Calculated properties

| Compound | Symmetry | Functional | Volume [Å³ per atom] | experiment |
|---|---|---|---|---|
| rhombohedral Sc₂Mg₃Ag₃ | R3m | r2SCAN | 19.6 | - |
| hexagonal LiCaPb | P6̄m2 | r2SCAN | 25.7 | volume = 25.73 Å³/atom (293 K, diffraction) |
| TmCo2Ge2 | I4/mmm | PBEsol | 14.9 | - |
| cubic Zr₂Co₆B | Fm3̄m | r2SCAN | 11.8 | - |
| Mg2In2Se5 | P-3m1 | r2SCAN | 26.3 | - |
| orthorhombic Cd₃Ti₂O₇ | Cmc2₁ | r2SCAN | 11.7 | - |
| rhombohedral Cu₃ScS₃ | R3̄ | r2SCAN | 16.2 | - |
| orthorhombic CsCuO | Cmcm | r2SCAN+U | 25.9 | volume = 25.60 Å³/atom (diffraction) |
| tetragonal SmAuSb₂ | P4/nmm | r2SCAN | 24.9 | - |
| hexagonal Hf₂SnP | P6₃/mmc | r2SCAN+rVV10 | 20.3 | - |
| tetragonal KNa₂BN₂ | I4/mmm | r2SCAN | 15.1 | - |
| Chevrel-phase Mo₃Te₄ | - | r2SCAN | 26.4 | volume = 24.94 Å³/atom (293 K, diffraction) |